Q: What does PET-OMat-S+D3(BJ) (machine-learned potential) give for Ba3SSe2 in P-6m2, hexagonal?
A: The lowest zone-centre optic mode frequency (negative when imaginary) is 30.98 cm^-1.

Task: estimate the MACE-MPA-0 (machine-learned potential) result for GdHgCd in P63/mmc.
Answer: single-crystal elastic constant C44 26.39 GPa, polycrystalline Poisson's ratio ν (Hill average) 0.267, longitudinal sound velocity v_l (polycrystalline) 3.044 km/s, polycrystalline transverse sound velocity 1.716 km/s and θ_D from the mean sound velocity 194.2 K

Q: What does PET-OMat-S (machine-learned potential) give for Tl2LiInCl6 in P-3m1 (at 2 GPa)?
A: The average volume per atom is 25 A^3/atom.

Task: estimate the PET-OMAD-S (machine-learned potential) result for Hg4SSe2Te in Amm2 (remark: without LO-TO splitting).
Answer: highest Γ-point phonon frequency 232 cm^-1

Task: estimate the PBE result for BaAg2Ga in R-3m, rhombohedral.
Answer: average volume per atom 27 A^3/atom

Q: What does PBE give for InGaAlSb3 in P3m1 (+1% biaxial strain in the (0001) plane)?
A: The a-axis lattice constant is 4.548 angstrom, the lattice parameter c is 10.96 angstrom, the volumetric mass density is 4.879 g/cm3, the mean NN distance is 2.726 angstrom, the minimum first-shell distance around Al is 2.701 angstrom and the maximum first-shell bond length around aluminum is 2.753 angstrom.

Task: estimate the r2SCAN+rVV10 result for SnPtSe4 in P-3m1, trigonal (remark: doubtful: it includes the strain energy of another functional's geometry).
Answer: enthalpy of formation -0.4 eV/atom

Task: estimate the r2SCAN result for CrMnSe2 in Imm2, orthorhombic.
Answer: magnetic moment per atom 2.1 μ_B/atom

Task: estimate the PBE result for ordered Hg0.5Zn0.5S in Cm, monoclinic (ε_biax = +0.8% in the (001) plane).
Answer: hole effective mass m_h* harmonically averaged over directions 0.173 m_0, E(ε) − E(0) 0.697 meV atom⁻¹ and average in-plane stress (tensile positive) 0.614 GPa

Task: estimate the HSE06@PBE result for Zn2InGaO5 in P63/mmc, hexagonal.
Answer: computed E_g (direct) 3.095 eV
Measurements on it find a band gap of 3.16 eV (powder, diffuse reflectance).

Task: estimate the r2SCAN+rVV10 result for Mo3SnS8 in Pmm2 (+2.4% biaxial strain in the (010) plane) (remark: doubtful: the average over energy may be far from the value at the Fermi level itself, and can even change the other way).
Answer: density of states within about 0.4 eV of the Fermi energy 0.199 states/eV per atom

Q: What does PBE give for FeCo2Te4 in C2/m, monoclinic?
A: The density of states within about 0.2 eV of the Fermi energy is 0.678 states/eV per atom, the spin polarisation of the electronic states near the Fermi level is -13.88 % and the largest on-site spin moment is 1.239 μB.

Q: What does MACE-MPA-0 (machine-learned potential) give for ZrGe3O8 in Cmmm, orthorhombic?
A: The G_H is 104.0 GPa, the E_VRH is 262.4 GPa, the polycrystalline Poisson's ratio ν (Hill average) is 0.262, the longitudinal sound velocity v_l (polycrystalline) is 7.518 km/s, the polycrystalline transverse sound velocity is 4.268 km/s and the θ_D from the mean sound velocity is 643.1 K.

Task: estimate the PBEsol result for a two-dimensional (2D) nanosheet of PbI2 (biaxial in-plane strain ε = +1%).
Answer: electron affinity (EA) 4.0 eV

Q: What does vdW-DF-C09 give for Cu3Se2 in Cmm2, orthorhombic (ε_biax = -1.2% in the (001) plane)?
A: The computed electronic band gap is 0.0 eV.

Task: estimate the PBE result for KLaTi2O6 in Amm2, orthorhombic (at 8 GPa).
Answer: a-axis lattice constant 7.796 angstrom, lattice constant b 5.483 angstrom, lattice parameter c 5.483 angstrom, volumetric mass density 5.240 g/cm3, mean NN distance 2.087 angstrom and minimum first-shell distance around O 1.893 angstrom

Task: estimate the PET-MAD-S 1.6 (machine-learned potential) result for Zn7SeSTe5 in Cm.
Answer: enthalpy of formation -0.7 eV/atom

Q: What does EAM (force field) give for μ-phase Ta7Fe6 (ε_biax = +0.8% in the (0001) plane)?
A: The E(ε) − E(0) is 1.855 meV atom⁻¹ and the average in-plane stress (tensile positive) is 2.548 GPa.

Q: What does MS2 give for tetragonal BaTiO3 (at 2.5 GPa)?
A: The conduction-band effective mass is 0.66 m_0.
Experiment gives BaTiO3 (P4mm) at ambient pressure an electron mass of 6.5 m_e.

Task: estimate the MACE-MPA-0 (machine-learned potential) result for PdPt5GeSi5 in Pm, monoclinic (remark: without LO-TO splitting).
Answer: highest Γ-point phonon frequency 362 cm^-1

Task: estimate the LDA result for a two-dimensional (2D) nanosheet of HfPtSe3Te (biaxial in-plane strain ε = +0.8%) (remark: doubtful).
Answer: ionization potential 4.7 eV

Q: What does MACE-MPA-0 (machine-learned potential) give for a two-dimensional (2D) nanosheet of GeSe (remark: doubtful: it relaxed to a cell whose proportions differ from the given one's by over 8%)?
A: The average two-dimensional elastic modulus E_2D is 24.02 N/m.

Task: estimate the LDA (VWN) result for CoPdNi in P-3m1, trigonal.
Answer: density of states within about 0.2 eV of the Fermi energy 1.265 states/eV per atom, spin polarisation of the electronic states near the Fermi level -70.53 % and largest on-site spin moment 1.781 μB

Task: estimate the PBEsol result for ordered AuIn0.5Al1.5 in Fmm2, orthorhombic.
Answer: volumetric mass density 8.941 g/cm3, mean NN distance 2.696 angstrom, a-axis lattice constant 5.529 angstrom, lattice constant b 9.169 angstrom, lattice parameter c 8.641 angstrom and mean bond length between the Au site and its 10 nearest neighbours 2.768 angstrom

Q: What does PBE+U give for Sr4FeWO8 in Cmmm?
A: The enthalpy of formation is -2.8 eV/atom.

Task: estimate the PBE+U result for MgCr3O7 in R-3, rhombohedral.
Answer: magnetic moment per atom 0.5 μ_B/atom

Task: estimate the PBE result for CsRbSiBrI5 in Imm2, orthorhombic (ε_biax = +1.6% in the (001) plane).
Answer: conduction-band effective mass 0.40 m_0

Task: estimate the LDA result for Sr2TiMnO6 in Fm-3m (+2.4% biaxial strain in the (001) plane).
Answer: average volume per atom 11 A^3/atom

Q: What does PET-OMat-S (machine-learned potential) give for LuAlN2 in P4/mmm?
A: The G_H is 154.7 GPa, the E_VRH is 366.0 GPa, the single-crystal elastic constant C11 is 410.9 GPa, the single-crystal elastic constant C12 is 62.14 GPa, the single-crystal elastic constant C13 is 100.5 GPa and the single-crystal elastic constant C33 is 382.8 GPa.

Task: estimate the HSE06@PBE result for Mg2Hg4S5Se in P3m1.
Answer: computed electronic band gap 1.0 eV

Task: estimate the rigid-ion Morse (force field) result for ordered Sn0.75Ge0.25O2 in P2/m, monoclinic.
Answer: G_H 123.3 GPa, E_VRH 313.6 GPa, polycrystalline Poisson's ratio ν (Hill average) 0.271, longitudinal sound velocity v_l (polycrystalline) 7.592 km/s, polycrystalline transverse sound velocity 4.253 km/s and θ_D from the mean sound velocity 628.0 K

Task: estimate the PBE result for ZrMnSn2 in Pmm2, orthorhombic (ferromagnetic (001) sheets with alternating magnetization).
Answer: average volume per atom 22 A^3/atom